At the r2SCAN level, CsCoAlF6 (Imma) shows a maximum local spin moment of 2.780 Bohr magnetons.
At the r2SCAN level, Lu3Sb3V2O14 (C2) shows a maximum local spin moment of 2.660 Bohr magnetons.
At the rev-vdW-DF2 level, VZrSe4 (P-6m2) shows a maximum local spin moment of 0.972 Bohr magnetons.
In experiments on BiFeO3 (R3c), the ordered moment is 3.75 μB (R3c, for Fe). According to r2SCAN, rhombohedral BiFeO3 (R3c) has a maximum local spin moment of 3.944 Bohr magnetons.
According to PBE+U, MgFeNi4O8 (F-43m) has a maximum local spin moment of 4.180 Bohr magnetons.
At the LDA level, a 2D form of CrCl3 (+1% biaxial strain in its plane) shows a maximum local spin moment of 2.656 Bohr magnetons, a ΔE vs. the undeformed cell of 0.702 meV/atom and a mean normal membrane stress (tension positive) of 0.520 N/m.
According to PBE+U, Nb2VO6 (P42/mnm) has a maximum local spin moment of 2.500 Bohr magnetons.
When MnTe2 (Pa-3) is measured, the ordered moment is 5 μB (cubic, for Mn, 4.2 K). At the HSE06 level, MnTe2 (Pa-3) shows a maximum local spin moment of 4.199 Bohr magnetons.
According to PBE, CdCoO2 (P-4m2) (+1% uniaxial strain along [110]) has a maximum local spin moment of 2.220 Bohr magnetons.
In experiments on unstrained Mn3O4 (hausmannite, I41/amd), the ordered moment is 3.78 μB (for Mn, 29 K, tetrahedral A site). According to HSE06, hausmannite (Mn3O4) (-1% biaxial strain in the (100) plane) (remark: not the ground state) has a maximum local spin moment of 3.986 Bohr magnetons.
At the PBE+U level, Li3MnB3O7 (P-1) shows a maximum local spin moment of 4.630 Bohr magnetons.
At the PBE+U level, Li5Fe2Ni3O10 (P-1) shows a maximum local spin moment of 3.810 Bohr magnetons.
At the PBE+U level, La3V5SnO14 (C2) shows a maximum local spin moment of 1.880 Bohr magnetons.
According to PBE+U, Ca4Cr6MoO16 (Fmm2) has a maximum local spin moment of 2.860 Bohr magnetons.
According to PBE, Ba2Mn2Sb3Bi (Immm) (-3% biaxial strain in the (001) plane) has a maximum local spin moment of 3.724 Bohr magnetons, a ΔE vs. the undeformed cell of 14.52 meV/atom and a direction-averaged in-plane stress σip (positive for tension) of -2.579 GPa.
At the PBE+U level, CuFeHf2O6 (R3) shows a maximum local spin moment of 4.167 Bohr magnetons.
According to PBE+U, Ba3Fe2WO9 (P63mc) has a maximum local spin moment of 4.220 Bohr magnetons.
According to PBE, CaCrAl9 (P63/mmc) has a maximum local spin moment of 1.600 Bohr magnetons.
According to r2SCAN, BaSrMn2O6 (P-6m2) (spins alternating (0001) planes) has a maximum local spin moment of 2.700 Bohr magnetons and an energy relative to the FM-initialized state of -169.6 meV per Mn atom.
At the PBE+U level, EuInAlO4 (C2) shows a maximum local spin moment of 6.740 Bohr magnetons.
At the PBEsol level, MnSe (Cmc21) (+1% uniaxial strain along [010]) shows a maximum local spin moment of 3.923 Bohr magnetons, a ΔE vs. the undeformed cell of 0.130 meV/atom and a uniaxial stress (+ tensile, − compressive) of 0.286 GPa.
At the r2SCAN level, KLi2MnO3 (Cmcm) shows a maximum local spin moment of 3.540 Bohr magnetons.
In experiments on CaMnGe2O6 (C2/c), the ordered moment is 4.1 μB (for Mn, 1.4 K). According to PBE+U, CaMnGe2O6 (C2/c) has a maximum local spin moment of 4.620 Bohr magnetons.
At the PBE level, MnWSb2 (P-3m1) (at 6 GPa) shows a maximum local spin moment of 2.334 Bohr magnetons.